Computed values

Experiment gives CuAu (P4/mmm) a volume of 14.39 Å³/atom (diffraction). According to HSEsol, monoclinic CuAu in #12 has an atomic volume of 14.3 A^3/atom. At the PET-OMAD-S (machine-learned potential) level, cubic MgSeO in #198 shows an atomic volume of 14.7 A^3/atom. At the hybrid DFT (HSE06) level, TiTaNb in I4mm shows an atomic volume of 17.7 A^3/atom. At the WC level, tetragonal AlNb in #129 shows an atomic volume of 17.1 A^3/atom.